Simulation summary

Task: estimate the LAK result for a (010)-oriented surface of orthorhombic tantalum(V) oxide (space group No. 65) (film thickness 6.5 Å).
Answer: IP 5.9 eV

Q: What does r²SCAN give for W substituting for V in TiVSi4 (space group P21/m) (1 in 4)?
A: The substitutional energy is 1.2 eV.

Task: estimate the r²SCAN result for a (10$\bar{1}$0)-oriented surface of hexagonal dipalladium silicide (film thickness 11.2 Å) (remark: doubtful: it includes the strain energy of another functional's geometry).
Answer: E$_{surf}$ 1.6 J m-2

Q: What does PBEsol give for a (11$\bar{2}$0)-oriented surface of trigonal CSi$_{7}$ (space group No. 156) (film thickness 7.3 Å)?
A: The electron affinity χ is 4.5 eV.

Q: What does PBEsol give for a neutral Ga vacancy in luzonite-type Ga3InP4 (space group P-43m) (32-atom cell) (remark: doubtful: the moment doesn't fit the electron count, so bands are partly filled on this k-mesh)?
A: The calculated largest E$_{g}$ near the Fermi energy is 1.079 eV and the calculated gap between the highest occupied and lowest unoccupied levels is 0.000 eV.

Q: What does rSCAN give for a (100)-oriented surface of matlockite-type barium hydride chloride (film thickness 11.1 Å)?
A: The electron affinity χ is 1.1 eV.

Task: estimate the r²SCAN result for the Va$_\text{B}$[0] defect (site 12 of 12) in monoclinic GaB$_{6}$As (space group No. 5) (periodic cell with 32 atoms).
Answer: mean radial displacement of the defect's first coordination shell (positive outward) -0.095 Å and maximum atomic displacement in the host lattice 0.669 Å

Q: What does PBEsol give for the Va$_\text{Ti}$[0] defect (site 2 of 2) in monoclinic ZrTiN$_{2}$ (space group No. 12) (periodic cell with 24 atoms)?
A: The mean radial displacement of the defect's first coordination shell (positive outward) is 0.119 Å and the maximum atomic displacement in the host lattice is 0.148 Å.

Q: What does PET-OMat-S (machine-learned potential) give for Ag2CuSn (space group Pmm2)?
A: The formation energy from the elements is 0.0 eV per atom.

Q: What does PET-OMAD-S+D3(BJ) (machine-learned potential) give for rhombohedral ScSbSe$_{2}$Te (space group No. 160)?
A: The c$_{44}$ is 34.92 GPa and the ν (Hill average) is 0.259.

Q: What does MACE-MPA-0 (machine-learned potential) give for rhombohedral ScGaAl$_{2}$O$_{6}$ (space group No. 146)?
A: The formation energy from the elements is -3.0 eV per atom.

Task: estimate the LDA result for a (100)-oriented surface of tetragonal PtCuAl$_{4}$ (space group No. 97) (film thickness 12.1 Å).
Answer: ⟨d$_{NN}$⟩ 2.489 Å, z$_{max}$ − z$_{min}$ of the slab's atomic positions 10.70 Å and closest atom–atom distance 2.449 Å

Q: What does PBE give for tetragonal AlGa$_{2}$As$_{3}$ (space group No. 119)?
A: The calculated bandgap is 0.6 eV.

Q: What does LDA (VWN) give for cubic Sc$_{8}$Cu$_{3}$AgAl$_{4}$ (space group No. 221) (remark: doubtful: it includes the strain energy of another functional's geometry)?
A: The mixing enthalpy with respect to Fm$\bar{3}$m Sc$_{2}$CuAl and Fm$\bar{3}$m Sc$_{2}$AgAl is -0.547 meV per atom.

Task: estimate the PBE result for a (11$\bar{2}$0)-oriented surface of trigonal MnFeNi (space group No. 156) (film thickness 4.9 Å) (remark: doubtful: it includes the strain energy of another functional's geometry).
Answer: E$_{surf}$ 2.8 J m-2

Q: What does optB88-vdW give for a (11$\bar{2}$0)-oriented surface of rhombohedral LiScS$_{2}$ (space group No. 166) (film thickness 5.5 Å)?
A: The calculated lowest direct bandgap is 0.960 eV.

Q: What does WC give for CdGa2Se4 (space group P-42m)?
A: The mean atomic volume is 25 Å³/atom.
As measured, CdGa2Se4 (I-4) has a volume of 25.28 Å³/atom (diffraction).

Q: What does PBE give for the O$_\text{N}$ defect in tetragonal Zr$_{2}$CN (space group No. 123) (1 in every 8 substituted)?
A: The density of states N(E) averaged over approximately E$_{F}$ ± 0.4 eV is 0.261 states/eV per atom.

Q: What does PBEsol give for a (100)-oriented surface of tetragonal Al$_{3}$PAs$_{2}$ (space group No. 119) (film thickness 7.9 Å)?
A: The IP is 5.6 eV.

Task: estimate the PBE result for a neutral In vacancy (next to 3 As and 1 P) in In4GaP3As2 (space group Cm) (30-atom cell).
Answer: mean radial displacement of the defect's first coordination shell (positive outward) -0.330 Å and maximum atomic displacement in the host lattice 0.373 Å

Q: What does PET-OMAD-S (machine-learned potential) give for a neutral Mo vacancy (site 1 of 4) in Mo4SeTe7 (space group Pm) (24-atom cell, from the pure elements) (remark: doubtful: it includes the strain energy of another functional's geometry)?
A: The defect formation energy is 2.8 eV.

Task: estimate the PBE result for the In$_\text{Ga}$ defect in rhombohedral CuGaTi$_{2}$O$_{6}$ (space group No. 146) (1 in every 4 substituted).
Answer: lattice parameter a 5.139 Å, lattice parameter c 14.09 Å, mean distance between the dopant and its 6 nearest neighbours 2.173 Å and ΔV/V (per-atom volumes) 2.594 %

Task: estimate the PBE+D3(BJ) result for monoclinic ZrSnS$_{2}$Se$_{2}$ (space group No. 6).
Answer: density of states N(E) averaged over approximately E$_{F}$ ± 0.2 eV 0.166 states/eV per atom

Task: estimate the r2SCAN+D3(BJ) result for MgSn3O4 (space group Pmm2).
Answer: lattice parameter a 3.780 Å, b lattice parameter 7.609 Å, lattice parameter c 4.753 Å, theoretical density 5.397 g/cm³, ⟨d$_{NN}$⟩ 2.094 Å and mean interlayer spacing ⟨d⟩ 4.753 Å